Task: estimate the PBEsol result for CdHgZr$_{2}$S$_{6}$ in R32 (remark: doubtful).
Answer: harmonic average of the effective mass of holes over crystal directions 0.842 m_0

Task: estimate the PBEsol result for MgZn$_{2}$S$_{3}$ in P3m1.
Answer: cell volume per atom 20.3 Å³/atom

Task: estimate the TPSS result for PbFe$_{2}$TiO$_{6}$ in R3 (remark: doubtful: it includes the strain energy of another functional's geometry).
Answer: ΔH$_{f}$ -1.72 eV/atom

Experiment gives MgGeO3 (phase not stated) a formation enthalpy of -1208.3 kJ/mol (298 K).
Q: What does PBEsol give for clinoenstatite-type MgGeO$_{3}$?
A: The ΔH$_{f}$ is -2.25 eV/atom.

Task: estimate the PBEsol result for Cd$_{7}$S$_{5}$Se$_{2}$ in R3m (+2% strain along [1-100], no Poisson relaxation).
Answer: average distance from each atom to its closest neighbor 2.559 Å, minimum first-shell distance around S 2.535 Å and maximum distance from S to its first-shell neighbors 2.564 Å

Q: What does PBEsol give for ordered W$_{0.5}$Mo$_{0.5}$ in Cmme (+0.8% biaxial strain parallel to (001))?
A: The cell parameter a is 3.164 Å, the lattice parameter b is 4.481 Å, the cell length c is 8.830 Å, the crystal density is 14.84 g/cm³, the average distance from each atom to its closest neighbor is 2.710 Å and the minimum first-shell distance around W is 2.716 Å.

Q: What does PBE+U give for Cs2Fe3TiF12 in C2/m?
A: The ΔH$_{f}$ is -3.07 eV/atom.

Task: estimate the PBEsol result for ordered Hf$_{0.5}$Zr$_{0.5}$O$_{2}$ in P2$_{1}$/m (+0.8% biaxial strain parallel to (001)).
Answer: harmonic average of the effective mass of holes over crystal directions 1.186 m_0, strain energy per atom 1.104 meV per atom and average in-plane normal stress (+ tensile, − compressive) 2.323 GPa

Q: What does PW91 give for MnS$_{2}$ in Pa-3?
A: The net magnetization is 0.33 μB/atom.

Task: estimate the WC result for GaN in Fm-3m (at the lattice parameters of ScN).
Answer: density of states within about 0.2 eV of the Fermi energy 0.264 states/eV per atom and average band velocity magnitude at E$_{F}$ 3.096 10⁵ m/s

Task: estimate the PBE result for V$_{2}$AlO$_{4}$ in I4$_{1}$/amd (-1.5% biaxial strain in (001), no Poisson relaxation).
Answer: maximum site-projected spin moment 1.594 μB and average in-plane normal stress (+ tensile, − compressive) -7.610 GPa

When Te (P3121) is measured, the volume is 33.99 Å³/atom (diffraction).
Task: estimate the PET-MAD-S 1.6 (machine-learned potential) result for Te in Pm-3m.
Answer: cell volume per atom 32.4 Å³/atom